Formula	Space group	System	experiment	Theory	Result
ordered In0.5Ga0.25Al0.25P0.75Sb0.25	Cm	-2% equibiaxial strain in (001)	-	DFT-HSE06	lattice constant a 8.124 Å; lattice constant b 8.053 Å; lattice constant c 5.986 Å; density 4.588 g/cm³; mean distance to the nearest neighbour 2.457 Å; shortest distance from Al to its first shell of neighbours 2.390 Å
BaCO3	R3m	-	BaCO3 (Pnma): volume 15.22 Å³/atom (diffraction)	DFT-HSE06	volume 15.3 Å³ per atom
Y2S2Te	P-3m1	-	-	DFT-PBEsol	lowest optical phonon at the zone centre (negative if imaginary) 89.72 cm⁻¹; mean electronic relative permittivity 8.267; long-wavelength refractive index (mean over directions) 2.875
Ta4Re	R-3m	-	-	MACE-MPA-0 (machine-learned potential)	volume 17.3 Å³ per atom